DFT results

formula	symmetry	case	theory	calculated band gap [eV]	measured
SnSSe	Cm	sheet, 2 layers	HSE06@PBE	1.45	SnSSe (alloy, P-3m1): band gap 1.59 eV (nanostructure, diffuse reflectance)
cubic aluminium nitride (110)	F-43m	film thickness 7.7 Å	HSE06@PBE	3.61	bulk AlN (zincblende, F-43m): band gap 5.34 eV
BiSbSeTe2	C2/m	-	r²SCAN+D4	0.36	-
alpha-quartz GeO2	P3221	-	RPBE	2.83	band gap 6.6 eV (hexagonal, quartz type)
tetragonal tin silicide SnSi2 (110)	I4/mmm	film thickness 7.1 Å	PW91+SOC	0.00	-
monoclinic diindium trioxide (100)	C2/m	film thickness 17.4 Å	r²SCAN+D3(BJ)	1.28	bulk In2O3 (bixbyite, Ia-3): band gap 2.93 eV
orthorhombic Nb-W-Mo compound NbWMo (010)	Fmm2	film thickness 6.8 Å	GGA-PBE	0.00	-
monoclinic bismuth indium sulfide BiInS3	P21/m	-	HSE06@PBE	1.90	BiInS3 (Pnma): band gap 1.3 eV (film, 500 nm, optical absorption)
monoclinic AlGa2Li3S3Se3 (010)	Cm	film thickness 11.0 Å	GGA-PBEsol	1.94	-
MgPb	R-3m	(11-20) surface, 7.1 Å film	GGA-PBE	0.00	-
rhombohedral lead tin iodide PbSnI6	R3	free-standing 2D crystal, 2 monolayers	r²SCAN+D3(BJ)	1.07	-
monoclinic CaSe2Te2Y2	P2/m	-	HSE	1.65	-
Sc2O3	R-3c	(0001) surface, 4.7 Å film	GGA-PBE	2.71	bulk Sc2O3 (Ia-3): band gap 6.3 eV
zinc blende aluminum monophosphide (110)	-	film thickness 17.4 Å	PBE0@PBE	2.47	bulk AlP (zincblende, F-43m): band gap 2.42 eV (300 K, indirect)
trigonal ordered CdSe0.5Te0.5	P3m1	-	HSE06@PBE	0.97	-
InGaAlP3	P3m1	(11-20) surface, 7.9 Å film	PBE+D3	1.36	-